{"formula": "SrZn4S5", "sg": "C2/m, #12", "xc": "r²SCAN", "mean distance d_avg of the 6 nearest atoms from the Zn site [Å]": 2.613}
{"formula": "Cd2Zn2S3Te", "sg": "R3m, #160", "case": "(0001)-plane biaxial strain: -1%", "xc": "SG4", "lowest zone-center optical phonon frequency (negative if imaginary) [cm⁻¹]": 19.90}
{"formula": "Sc2NiAl8", "sg": "P4/mmm, #123", "xc": "MACE-MPA-0 (machine-learned potential)", "remark": "without LO-TO splitting", "highest phonon wavenumber at q = 0 (without LO–TO splitting) [cm⁻¹]": 351}
{"formula": "Cd3ZnSTe3", "sg": "P3m1", "xc": "r²SCAN", "harmonic average of the effective mass of holes over crystal directions [mₑ]": 0.260}
{"formula": "LaYPtPd", "sg": "F-43m, #216", "xc": "HSE", "remark": "doubtful: it includes the strain energy of another functional's geometry", "E_form [eV atom⁻¹]": -1.08}
{"formula": "CdHg4Te5", "sg": "I-4m2, #119", "xc": "vdW-DF-cx", "average volume per atom [Å^3/atom]": 35.2}
{"formula": "HfTa2VC2", "sg": "Pm", "xc": "GGA-PBEsol", "E_form [eV atom⁻¹]": -0.56}
{"formula": "eta-AuSn4", "sg": "Ccce, #68", "case": "-0.8% strain applied along the [001] axis", "xc": "HSE12+SOC", "N(E) within ~0.2 eV of EF [states/eV per atom]": 0.361, "strain energy Es [meV atom⁻¹]": 0.479, "tension-positive uniaxial stress [GPa]": -0.721}
{"formula": "Pd2CuSn4", "sg": "R-3m, #166", "case": "pressure: 1 GPa", "xc": "r²SCAN", "average volume per atom [Å^3/atom]": 20.6}
{"formula": "NiAl2", "sg": "Immm, #71", "xc": "HSE", "remark": "doubtful: it includes the strain energy of another functional's geometry", "E_form [eV atom⁻¹]": -0.44}
{"formula": "Ti2V2Pt", "sg": "I4/mmm, #139", "xc": "r²SCAN", "average volume per atom [Å^3/atom]": 14.8}
{"formula": "BaSr2Ti3O9", "sg": "P4/mmm, #123", "xc": "r²SCAN", "computed energy band gap [eV]": 2.22}
{"formula": "Hf5BN4", "sg": "I4/m, #87", "case": "pressure: 6 GPa", "xc": "OFR2", "N(E) within ~0.2 eV of EF [states/eV per atom]": 0.246}
{"formula": "NbPd5Zn", "sg": "P4/mmm, #123", "xc": "PET-OMat-S (machine-learned potential)", "average volume per atom [Å^3/atom]": 16.1}
{"formula": "In6AlAs7", "sg": "I-4m2, #119", "case": "same cell size and shape as In6AlP7", "xc": "SOGGA11", "computed energy band gap [eV]": 0.68}
{"formula": "MgSiO3", "sg": "Ibam, #72", "xc": "GGA-PBEsol", "lowest zone-center optical phonon frequency (negative if imaginary) [cm⁻¹]": 18.19, "average electronic part of the relative permittivity": 2.407, "zero-frequency electronic refractive index (directional average)": 1.551, "lab value": "MgSiO3 (Pbca): electronic permittivity 2.76 (along a, 60 K, polarised infrared reflectance); MgSiO3 (clinoenstatite, P21/c): refractive index 1.654 (at 589 nm)"}